Computed values

compound  symmetry  theory  theoretical direct gap Eg^dir [eV]  observed
lanthanum fluoride selenide  P6_3/mmc  DFT-HSE06  2.63  band gap 2.81 eV (powder, diffuse reflectance)